Compound, Space group, Method, Volume per atom [Å³ per atom], observed
orthorhombic GaTa3N, Cmcm, r2SCAN, 14.3, -
rhombohedral Be3AsN, R3c, r2SCAN, 9.5, -
tetragonal In4Mg4SiTe12, I-4, r²SCAN+rVV10, 34.2, -
cubic PtAsP, P213, r2SCAN, 16.8, -
Mg4InSbTe4, Imm2, HSE06, 34.2, -
orthorhombic MgLu2SiC, Cmcm, r2SCAN, 18.8, -
rhombohedral HfCaAs2, R-3m, r2SCAN, 22.8, -
tetragonal TaTi3C4, I4/mmm, r2SCAN, 10.4, -
Zr5Hg4C4, P-3m1, r2SCAN, 17.2, -
AlB2-type TiB2, P6/mmm, PBEsol, 8.4, volume 8.59 Å³/atom (diffraction)
monoclinic Zr3Sc7K3S15, Cm, PBEsol, 21.9, -
hexagonal CuZr2N, P63/mmc, r2SCAN, 15.5, -
orthorhombic AlNi2B2, Cmmm, r2SCAN, 9.1, -
Cs2Ru8Ir4Al7Ge3Si2, I4/mmm, r²SCAN+rVV10, 16.2, -
tetragonal TiNaSiSb, P4/nmm, r²SCAN+rVV10, 21.7, -
tetragonal Pt2ReTa4, I4/mmm, r2SCAN, 16.8, -
trigonal Zn3Pt4Ba5K3C12P, P3m1, r²SCAN+rVV10, 21.4, -
trigonal Pd2Rh3Nb, P-3m1, r2SCAN, 14.6, -
orthorhombic Ag5Mg5Ba2, Pmmm, r2SCAN, 24.9, -
monoclinic ordered Sn0.5Ge0.5I2, P2/m, r2SCAN, 40.5, -
tetragonal Zn2Be, I4/mcm, r2SCAN, 12.4, -
orthorhombic ZnSr2O3, Pnma, r2SCAN, 14.8, -
beta-TiLi2O3, -, r2SCAN, 8.8, volume 8.86 Å³/atom (diffraction)
triclinic Cu6Ge5O18C, P1, r²SCANh, 15.9, -
triclinic NiGeO6H6, P-1, r²SCAN+U, 7.3, -
tetragonal Zr5O6S4, I4/mmm, HSE06, 13.0, -
Fe8Co2Si, C2/m, r2SCAN, 11.5, -
Ag2GaO4, I41/amd, r2SCAN, 13.1, -
Sr2MgIn3, Fmmm, r²SCAN+rVV10, 29.7, -
tetragonal LaKF4, I41/amd, r2SCAN, 17.0, -
La7YAl8O24, Pm-3m, HSE06, 10.7, -
monoclinic NbTi4N5, C2/m, r2SCAN, 9.7, -